Simulation summary

Crystal; Space group; System; expt.; Theory; Remark; Result
zinc telluride; P63mc; (0001) in-plane biaxial strain of +1%; -; AM05; -; "strain-induced change in total energy 1.586 meV atom⁻¹; ⟨σ∥⟩ (tension positive) 1.000 GPa"
SnSSe; Ima2; -; -; DSH+SOC; -; calculated Eg^dir 3.331 eV
C6Cl4F8N2O6; P-1; -; -; vdW-DF3-opt2; -; calculated band gap Eg 3.5 eV
AGSe; P3m1; -; AgGaSe2 (I-42d): formation enthalpy -239.4 kJ/mol (298 K, EMF); LDA; doubtful: it includes the strain energy of another functional's geometry; enthalpy of formation -0.3 eV/atom
ScGaCl6; C2; -; -; r²SCAN+D3(BJ); -; "hole conductivity effective mass (directional harmonic mean) 1.662 mₑ; median optical transition energy 9.195 eV"
CoFe; C2/m; -; CoFe (Pm-3m): volume 11.66 Å³/atom (diffraction); MEAM (force field); -; mean atomic volume 12 Å³/atom
TaV5Rh2; P-4m2; -; -; LDA; doubtful: the average over energy may be far from the value at the Fermi level itself, and can even change the other way; D(E) averaged from about 0.2 eV below to about 0.2 eV above EF 0.849 states/eV per atom
Ti5Al2C3 MAX phase; -; -1% axial strain in the [11-20] direction; -; HISS; -; calculated band gap Eg 0.0 eV
HfAl2F8; C2/m; -; -; DD-RSH-CAM; -; calculated Eg^dir 5.887 eV
Hf3TiBi2As2; P3m1; -; -; HSE06; -; enthalpy of formation -0.7 eV/atom
AgInSn; C2/m; +2% axial strain in the [001] direction; -; PBEsol; -; calculated band gap Eg 0.0 eV
MnPt4Zn; P4/mmm; -; -; SOGGA11; not the ground state; "D(E) averaged from about 0.2 eV below to about 0.2 eV above EF 0.688 states/eV per atom; spin polarisation of the electronic states near the Fermi level 34.69 %; highest spin moment of any atom 3.656 μB"